{"formula": "GeSi3", "sg": "No. 51", "case": "+2% [100] uniaxial strain, lateral dimensions fixed", "xc": "HSE06", "theoretical energy band gap [eV]": 0.96}
{"formula": "Cs2Pb2Br3Cl3", "sg": "Cm", "xc": "HSE06", "theoretical energy band gap [eV]": 3.89, "experiment": "CsPbBr1.5Cl1.5 (alloy, Pnma): band gap 2.72 eV"}
{"formula": "Mg2CdZnO4", "sg": "No. 8", "case": "+1% biaxial strain in (001), no Poisson relaxation", "xc": "PBEsol", "theoretical energy band gap [eV]": 1.31}
{"formula": "Cd3Zn2SeTe4", "sg": "No. 160", "xc": "HSE06", "theoretical energy band gap [eV]": 1.36}
{"formula": "BaIn4Ge2Si", "sg": "No. 123", "case": "cell parameters taken from BaMg4Ge2Si", "xc": "PBEsol", "theoretical energy band gap [eV]": 0.00}
{"formula": "Zr3Pd4As4", "sg": "No. 121", "xc": "LDA", "theoretical energy band gap [eV]": 0.64}
{"formula": "strontium carbonate", "sg": "No. 44", "xc": "vdW-DF-C09", "theoretical energy band gap [eV]": 4.68}
{"formula": "c-trizirconium tetranitride", "sg": "No. 220", "case": "-2% (001) biaxial strain", "xc": "Hartree-Fock", "theoretical energy band gap [eV]": 8.38, "experiment": "unstrained Zr3N4 (cubic Th3P4 type, I-43d): band gap 1.6 eV (direct; spectroscopy combined with theory, soft X-ray spectroscopy)"}
{"formula": "manganese selenogallate", "sg": "No. 82", "case": "-3.6% biaxial strain in (001), no Poisson relaxation", "xc": "B3LYP", "remark": "doubtful: the step to a band edge, which was taken from another method's bands, may not hold here", "theoretical energy band gap [eV]": 2.58, "experiment": "unstrained MnGa2Se4 (I-4): band gap 2.5 eV (single crystal, 298 K, optical absorption edge)"}
{"formula": "Ir2NiCuAl4", "sg": "No. 65", "xc": "HISS", "theoretical energy band gap [eV]": 0.00}
{"formula": "CaSc3N", "sg": "No. 221", "xc": "SCAN", "theoretical energy band gap [eV]": 0.00}
{"formula": "In4AsPBi2", "sg": "I-4", "case": "+1.5% biaxial strain in the (001) plane", "xc": "PBEsol", "theoretical energy band gap [eV]": 0.00}
{"formula": "silicon(IV) selenide", "sg": "No. 136", "xc": "vdW-DF3-opt1", "theoretical energy band gap [eV]": 0.00, "experiment": "SiSe2 (phase not stated): band gap 2.4 eV"}
{"formula": "Mn3PdPt2Ni6", "sg": "No. 12", "xc": "HSE03", "theoretical energy band gap [eV]": 0.00}
{"formula": "In2Al3As3P2", "sg": "No. 160", "case": "under 3 GPa", "xc": "HSE06", "theoretical energy band gap [eV]": 2.07}
{"formula": "ScBrI2", "sg": "No. 11", "xc": "HSE06", "theoretical energy band gap [eV]": 2.66}
{"formula": "magnesium telluride", "sg": "No. 166", "case": "-1% uniaxial strain parallel to [11-20]", "xc": "LDA", "theoretical energy band gap [eV]": 2.04, "experiment": "unstrained MgTe (F-43m): band gap 3.5 eV (quoted in the Experimental column of Table 1)"}
{"formula": "B2NP", "sg": "No. 122", "case": "+1% uniaxial strain parallel to [100]", "xc": "HSE06", "theoretical energy band gap [eV]": 3.25}
{"formula": "Mg4Sn3GeN8", "sg": "No. 1", "xc": "DD-PBE0", "theoretical energy band gap [eV]": 2.92}
{"formula": "In3AuSb4", "sg": "No. 121", "xc": "vdW-DF", "theoretical energy band gap [eV]": 0.00}
{"formula": "NiSnF6", "sg": "No. 148", "case": "-3% [0001] uniaxial strain, lateral dimensions fixed", "xc": "vdW-DF-C09", "remark": "doubtful: it relaxed to a cell whose proportions differ from the given one's by over 8%", "theoretical energy band gap [eV]": 1.32}
{"formula": "beryllium dihydride", "sg": "No. 122", "case": "-1.2% uniaxial strain parallel to [100]", "xc": "HSE06", "theoretical energy band gap [eV]": 5.82}
{"formula": "trihafnium tetranitride", "sg": "No. 12", "case": "-0.75% (001) biaxial strain", "xc": "HSE12s", "theoretical energy band gap [eV]": 1.92, "experiment": "unstrained Hf3N4 (cubic Th3P4 type, I-43d): band gap 1.8 eV (nearly direct; spectroscopy combined with theory, soft X-ray spectroscopy)"}
{"formula": "SrAl2Se4", "sg": "No. 97", "xc": "AM05", "theoretical energy band gap [eV]": 3.06}